DFT results

DFT-PBEsol gives the (010) face of Te2GeO6 [P21/c] (6.9 Å thick film) a calculated minimum direct band gap of 2.674 eV. DFT-PBE predicts that the (11-20) face of ordered W0.25Mo0.75N [P-6m2] (7.1 Å thick film) (remark: doubtful: it includes the strain energy of another functional's geometry) has an E_surf of 2.45 J/m2. optB88-vdW gives Ba2HfZrO6 [Fm-3m] a calculated maximum bandgap in the neighbourhood of the Fermi energy of 3.267 eV and a calculated E_gap (HOMO-LUMO) of 3.267 eV. In experiments on Nb2CP (P63/mmc), a = 3.287, c = 11.553 Å (293 K, powder XRD). DFT (r2SCAN) gives Nb2CP MAX phase an a-axis lattice constant of 3.307 angstrom and a unit-cell parameter c of 11.52 angstrom. DFT-PBE gives the (110) face of zirconium silicate (ZrSiO4) [F-43m] (11.7 Å thick film) a VBM depth below vacuum of 5.53 eV. DFT-PBE gives a Cu substitutional on Pt in ZrPtSi [Pnma] (1-in-8 replacement) an a-axis lattice constant of 6.631 angstrom, a lattice parameter b of 3.925 angstrom, a unit-cell parameter c of 7.589 angstrom, an average distance from the impurity site to the 4 nearest atoms of 2.491 angstrom and a volume change per atom of -0.533 %. WC predicts that Au [Fm-3m] has a DOS near EF (about ±0.4 eV) of 0.268 states/eV per atom. DFT-PBEsol gives a sheet of Ga2SeS (remark: doubtful) a CBM depth below vacuum of 4.04 eV. DFT (LDA) gives Hf9Si9C16P2 [Cm] (near configuration) (remark: doubtful: it includes the strain energy of another functional's geometry) an E(pair) − E(isolated defects) of 2.552 eV. DFT (r2SCAN) predicts that W3CrMo2N6 [R3] (remark: doubtful: the cell and its end members may not have kept one structure) has an enthalpy of mixing ΔH_mix from the R3 end members WMoN2 and WCrN2 of 5.460 meV/atom. rVV10 gives a 2D form of NbMoS4 [Cm] (N = 2 layers) a WF of 6.20 eV. Experiment gives Co (β (HCP), P63/mmc) a mean surface energy of 2.1 J/m². DFT-PBE gives the (10-10) face of hcp cobalt (10.8 Å thick film) an E_surf of 2.27 J/m2. PET-MAD-S 1.6 (machine-learned potential) predicts that the (001) surface of ReSTe [F-43m] (15.3 Å film) has an E_surf of 0.59 J/m2. DFT (LDA) predicts that Ti5NiBSi2 [Amm2] has a DOS near EF (about ±0.4 eV) of 0.908 states/eV per atom. DFT (r2SCAN) predicts that a sheet of Sn2Ge2Se5O3 (remark: doubtful: it includes the strain energy of another functional's geometry) has an alloy formation energy referenced to the corresponding SnGeO4 and SnGeSe4 sheets of 209.6 meV/atom. DFT-PBE gives ReRu [P3m1] a DOS near EF (about ±0.4 eV) of 0.779 states/eV per atom. Measurements on SnO2 (P42/mnm) find a volume of 11.91 Å³/atom (diffraction). MACE-MPA-0 (machine-learned potential) predicts that α-PbO2-type tin dioxide has a volume per atom of 12.3 Å³ per atom. SCAN predicts that a 2D form of ordered PtSe1.5Te0.5 (remark: doubtful) has a CBM depth below vacuum of 4.52 eV. MACE-MPA-0 (machine-learned potential) predicts that HgZnSSe [P3m1] has a volume per atom of 25.3 Å³ per atom. DFT-PBE predicts that a Ge substitutional on As in Zr2Fe2AsI [R3m] (1-in-4 replacement) has an a-axis lattice constant of 4.224 angstrom, a unit-cell parameter c of 20.90 angstrom, an average distance from the impurity site to the 10 nearest atoms of 2.782 angstrom and a volume change per atom of 0.384 %. DFT-PBEsol gives CaZnO2 [R-3m] a calculated minimum direct band gap of 2.249 eV. PBE+D3(BJ) predicts that a 2D form of HfZrS2Se2 [C2/m] (N = 2 layers) has a mean nearest-neighbour distance of 2.593 angstrom, a vertical height h between the lowest and highest atoms of 9.252 angstrom and an average interlayer distance d of 5.974 angstrom. Experimentally, HfC (phase not stated) has a mean surface energy of 2.13 J/m² (1723 K, multiphase equilibrium). DFT-PBE gives the (110) face of zinc-blende hafnium carbide [F-43m] (3.5 Å thick film) (remark: doubtful: it includes the strain energy of another functional's geometry) an E_surf of 1.94 J/m2. RPBE predicts that a neutral N monovacancy (next to 1 Sn and 3 Zn) in zinc tin nitride (ZnSnN2) [R3m] (vs. pure elements, 28 atoms/cell) (remark: doubtful: it includes the strain energy of another functional's geometry) has a formation enthalpy of 0.02 eV.